DFT results

HSE06 predicts that IrAlF6 (R-3) has a calculated widest gap near the Fermi level of 4.461 eV and a calculated gap between filled and empty levels of 4.461 eV.

HSE06 gives the V_La^0 defect in La2NiPtO6 (P21/c) (simulation box of 40 atoms) a calculated widest gap near the Fermi level of 1.905 eV, a calculated gap between filled and empty levels of 0.486 eV, a net spin moment of the cell of 5 μB and a largest spin moment on one atom of 1.681 μB.

TASK predicts that the V_O^0 defect (site 2 of 4) in Lu2Si2O7 (P41212) (simulation box of 44 atoms) has a calculated widest gap near the Fermi level of 4.187 eV and a calculated gap between filled and empty levels of 4.187 eV. Experimentally, undoped Lu2Si2O7 (C2/m) has an optical gap of 7.15 eV (10 K, exciton peak in synchrotron VUV luminescence excitation).

PBE0 gives a neutral Cd vacancy (site 1 of 2) in MgCd2Te3 (P21) (24-atom cell) (remark: doubtful: the moment doesn't fit the electron count, so bands are partly filled on this k-mesh) a calculated widest gap near the Fermi level of 1.836 eV, a calculated gap between filled and empty levels of 0.000 eV, a net spin moment of the cell of 0.500 μB and a largest spin moment on one atom of 0.162 μB.